{"formula": "ReCrO3F2", "sg": "No. 11", "xc": "PBE+U", "largest spin moment on one atom [μB]": 3.680}
{"formula": "ordered In0.5Ga0.5As0.5Sb0.5", "sg": "No. 31", "xc": "SevenNet-0 (machine-learned potential)", "energy of formation [eV/atom]": -0.2}
{"formula": "Hf2SnSe6", "sg": "No. 164", "xc": "LDA", "calculated band gap [eV]": 0.2}
{"formula": "AgCuGa2Se4", "sg": "No. 82", "case": "(001) biaxial strain, ε = -2%", "xc": "PET-MAD-S 1.6 (machine-learned potential)", "energy relative to the unstrained cell [meV/atom]": 3.749, "mean in-plane stress, positive in tension [GPa]": -1.306}
{"formula": "HfMoPb2S4", "sg": "No. 187", "case": "ε_[1-100] = +1.5%, uniaxial", "xc": "rev-vdW-DF2", "mean transverse strain [%]": -0.403}
{"formula": "ScTaPd2Pb2", "sg": "No. 160", "xc": "BLYP", "hole mass (harmonic mean over directions) [m_e]": 0.865}
{"formula": "ZrWMo2N4", "sg": "P-3m1", "xc": "PET-OMat-S (machine-learned potential)", "elastic constant C44 [GPa]": 250.9}
{"formula": "HfZrSO", "sg": "No. 156", "xc": "LDA", "volume [Å³/atom]": 14}
{"formula": "Sc2BN3", "sg": "No. 164", "xc": "SevenNet-l3i5 (machine-learned potential)", "energy of formation [eV/atom]": -0.7}
{"formula": "NbW2RuO8", "sg": "No. 65", "xc": "r2SCAN", "calculated band gap [eV]": 0.0}
{"formula": "magnesite (MgCO3)", "sg": "R-3c", "case": "+1.2% uniaxial strain along [11-20]", "xc": "PBE", "volume [Å³/atom]": 10, "experimental value": "unstrained MgCO3 (R-3c): volume 9.32 Å³/atom (diffraction)"}
{"formula": "CoAgCu3", "sg": "I4mm", "case": "+0.8% biaxial strain in the (001) plane", "xc": "PET-OMat-S (machine-learned potential)", "energy relative to the unstrained cell [meV/atom]": 0.530, "mean in-plane stress, positive in tension [GPa]": 0.794}
{"formula": "AsSbSeTe2", "case": "2D slab", "xc": "PBE", "remark": "doubtful", "electron affinity [eV]": 4.3}
{"formula": "ZrGeO4", "sg": "No. 88", "xc": "HSE06@PBE", "calculated smallest direct gap [eV]": 6.099}
{"formula": "C16 Zr2Ni", "sg": "I4/mcm", "case": "+3% biaxial strain in the (001) plane", "xc": "PBEsol", "calculated band gap [eV]": 0.0, "experimental value": "unstrained Zr2Ni (I4/mcm): band gap 0 eV (a metal, no gap)"}
{"formula": "ordered In0.25Ga0.75As0.75Sb0.25", "sg": "No. 38", "case": "strained +4.5% in shear between [010] and [100]", "xc": "PBEsol", "remark": "without LO-TO splitting", "top optical phonon [cm-1]": 253}
{"formula": "HfSn2SiO8", "sg": "No. 156", "xc": "PBE0", "calculated smallest direct gap [eV]": 5.394}
{"formula": "Ba2HfO4", "sg": "No. 139", "xc": "HSE06", "calculated band gap [eV]": 4.9}
{"formula": "ordered Si0.5Sn0.5", "sg": "No. 51", "xc": "LDA", "shear modulus (Hill average) [GPa]": 34.66, "Young's modulus (Hill average) [GPa]": 87.79, "Poisson's ratio (Hill average)": 0.267, "Vickers hardness (empirical estimate) [GPa]": 5.233, "longitudinal speed of sound in a polycrystal [km/s]": 4.835, "transverse speed of sound in a polycrystal [km/s]": 2.728}
{"formula": "TiTaCo6", "sg": "P4/mmm", "case": "+1% uniaxial strain along [100]", "xc": "PBEsol", "lattice constant c [Å]": 7.076, "density [g/cm³]": 10.72, "mean distance to the nearest neighbour [Å]": 2.493, "shortest distance from Co to its first shell of neighbours [Å]": 2.482, "longest distance from Co to its first shell of neighbours [Å]": 2.544, "mean transverse strain [%]": -0.337}
{"formula": "Ga3AlO6", "sg": "Cm", "case": "-1% uniaxial strain along [001]", "xc": "LDA", "calculated smallest direct gap [eV]": 2.717, "experimental value": "Al0.5Ga1.5O3 (alloy, monoclinic beta, C2/m): band gap 5.15 eV (film, XPS energy loss onset)"}
{"formula": "ReSSe", "sg": "No. 160", "xc": "PBE+D3(BJ)", "bulk modulus [GPa]": 55}
{"formula": "Hg7S5Se2", "sg": "No. 160", "xc": "PET-OMat-S+D3(BJ) (machine-learned potential)", "shear modulus (Hill average) [GPa]": 15.17, "Young's modulus (Hill average) [GPa]": 41.53, "elastic constant C11 [GPa]": 78.55, "elastic constant C12 [GPa]": 41.77, "elastic constant C13 [GPa]": 37.65, "elastic constant C33 [GPa]": 85.06}
{"formula": "TaW3S8", "sg": "Pmm2", "case": "at 2 GPa", "xc": "r2SCAN+D3(BJ)", "longest distance from S to its first shell of neighbours [Å]": 2.441, "change in volume [%]": -3.474}